First-principles data

At the SevenNet-l3i5 (machine-learned potential) level, monoclinic BaPbHgO<sub>2</sub>Br<sub>2</sub> (space group Cm) (remark: without LO-TO splitting) shows a highest Γ-point phonon frequency of 555 cm^-1.
At the DFT-PBEsol level, Cu6S2Se (space group I4/mmm) (remark: without LO-TO splitting) shows a highest Γ-point phonon frequency of 281 cm^-1.
At the DFT-PBEsol level, tetragonal NaMnSb (space group P4/nmm) (remark: not the ground state; without LO-TO splitting) shows a highest Γ-point phonon frequency of 194 cm^-1.
According to MACE-MPA-0 (machine-learned potential), rhombohedral ordered Cd<sub>0.5</sub>Hg<sub>0.5</sub>S<sub>0.5</sub>Te<sub>0.5</sub> (space group R3m) (-1.2% biaxial strain in the (10-10) plane) (remark: without LO-TO splitting) has a highest Γ-point phonon frequency of 260 cm^-1.
According to DFT-PBEsol, CaPdZn (space group Imma) (remark: without LO-TO splitting) has a highest Γ-point phonon frequency of 218 cm^-1.
According to AM05, cubic CuZnGe (space group F-43m) (remark: without LO-TO splitting) has a highest Γ-point phonon frequency of 209 cm^-1.
At the DFT-PBEsol level, tetragonal BeAgVO<sub>4</sub> (space group I-4) (remark: without LO-TO splitting) shows a highest Γ-point phonon frequency of 875 cm^-1.
According to SevenNet-l3i5 (machine-learned potential), cubic Lu<sub>2</sub>B (space group Fm-3m) (remark: without LO-TO splitting) has a highest Γ-point phonon frequency of 271 cm^-1.
At the MACE-MPA-0 (machine-learned potential) level, trigonal Pb<sub>6</sub>S<sub>3</sub>Se<sub>2</sub>Te (space group P3m1) (remark: without LO-TO splitting) shows a highest Γ-point phonon frequency of 236 cm^-1.
At the DFT-r2SCAN level, wurtzite-derived Zn<sub>3</sub>MoN<sub>4</sub> (remark: without LO-TO splitting) shows a highest Γ-point phonon frequency of 848 cm^-1.
At the rev-vdW-DF2 level, trigonal Cd<sub>2</sub>SCl<sub>2</sub> (space group P-3m1) (remark: without LO-TO splitting) shows a highest Γ-point phonon frequency of 255 cm^-1.
At the DFT-HSE06 level, lonsdaleite Si (-2% biaxial strain in the (11-20) plane) (remark: without LO-TO splitting) shows a highest Γ-point phonon frequency of 542 cm^-1. In the lab, unstrained Si (4-layer polytype, P63/mmc) shows a highest zone-centre phonon of 516 cm⁻¹ (powder, Raman at room temperature).